Calculated properties

| crystal | space group | case | functional | remark | calculated direct band gap [eV] | lab value |
|---|---|---|---|---|---|---|
| gallium(II) sulfide | R3m | - | PBE+D3(BJ) | - | 1.632 | GaS (P63/mmc): smallest direct gap = 2.92 eV (modulated reflectance at room temperature) |
| Br4GeSr4 | P-43m | - | HSE06 | - | 0.596 | - |
| Cl2K5PS4 | Amm2 | in the Ag5PS4Cl2 lattice | LAK | - | 3.228 | - |
| yttrium orthoaluminate | R32 | - | WC | - | 4.282 | - |
| CdPbS2 | P3m1 | - | HSE06 | - | 2.621 | - |
| GeO2 | Pccn | - | r²SCAN0 | - | 6.463 | GeO2 (rutile, P42/mnm): band gap = 4.68 eV (10 K, optical absorption) |
| CdZn3S2Se2 | P3m1 | - | r²SCAN0 | - | 2.764 | - |
| CuAu-ordered In0.5Ga0.5P | - | - | GW (G0W0 from PBE) | - | 1.698 | In0.5Ga0.5P (alloy, F-43m): band gap = 1.9 eV (298 K, direct, random alloy (disordered Ga/In)) |
| LuNbO4 | P-4m2 | - | GW (G0W0 from PBE) | doubtful: the step to a band edge, which was taken from another method's bands, may not hold here | 1.669 | - |
| yttria | P2_1/m | (010) biaxial strain, ε = +0.75% | PBE0@PBE | - | 5.307 | unstrained Y2O3 (Ia-3): band gap = 5.7 eV |
| cesium iodide | Pm-3m | in the CsBr lattice | GW (G0W0 from PBE) | - | 5.737 | unstrained CsI (B2 (CsCl-type), Pm-3m): band gap = 6.3 eV |
| AuScSe2 | P3m1 | in the AuGaSe2 lattice | PBE | doubtful: the gap is so narrow that the bands may be crossed or inverted | 0.077 | - |
| Ag2InO4Sc | P-3m1 | (0001) biaxial strain, ε = -1% | HSEsol | - | 3.136 | - |
| CdMgO3Zn | Cm | +2% strain applied along the [001] axis | PBE | - | 0.871 | - |
| AlInN4Sc2 | P4/mmm | in the Sc2GaAlN4 lattice | HSE06 | - | 1.866 | - |
| YGaAlN3 | P3m1 | on the lattice of YScAlN3 | GW (G0W0 from PBE) | - | 2.326 | - |
| Mo4S6SeTe | Pm | - | HSE06@PBE | - | 1.646 | - |
| Au3Sb4Y3 | I-43d | - | HSE06@PBE | - | 1.123 | - |
| rock-salt lead selenide | Fm-3m | - | HSE06 | - | 0.660 | smallest direct gap = 0.29 eV (rocksalt, 300 K, direct) |
| Al5InN6 | P3m1 | - | rev-vdW-DF2 | - | 1.381 | - |
| InGaAl6N8 | Pm | -1.2% uniaxial strain along [010] | HSE06@PBE | - | 3.717 | - |
| ordered Ge0.75Si0.25 | P-4m2 | (100) biaxial strain, ε = -2% | GW (G0W0 from PBE) | doubtful: the step to a band edge, which was taken from another method's bands, may not hold here | 0.607 | - |
| ordered Mg0.875Zn0.125O | P2/m | (010) biaxial strain, ε = +1.5% | PW91 | - | 3.490 | - |
| ordered Cd0.875Mg0.125Se | P3m1 | - | HSE06@PBE | - | 1.515 | - |
| AuBr2Na | R-3m | under 2 GPa | PBEsol | - | 0.917 | - |
| BaHgO2 | R-3m | +1.6% strain applied along the [1-100] axis | HSE06@PBE | - | 4.172 | - |
| wurtzite tin carbide | P6_3mc | - | HSE06@PBE | - | 1.730 | - |
| Pb3Ge5S3Se5 | - | sheet | optB88-vdW | - | 1.144 | - |
| cadmium iodide | - | 2D sheet | PBEsol | - | 2.670 | - |
| CdTe | P3m1 | - | RPBE+D3 | - | 1.355 | CdTe (sphalerite, F-43m): band gap = 1.5 eV (at Γ) |
| AuCu3OS | R3m | on the lattice of AgCu3OS | HSE06 | - | 1.137 | - |
| HfZr3O8 | P-4m2 | - | PBEsol | - | 4.044 | - |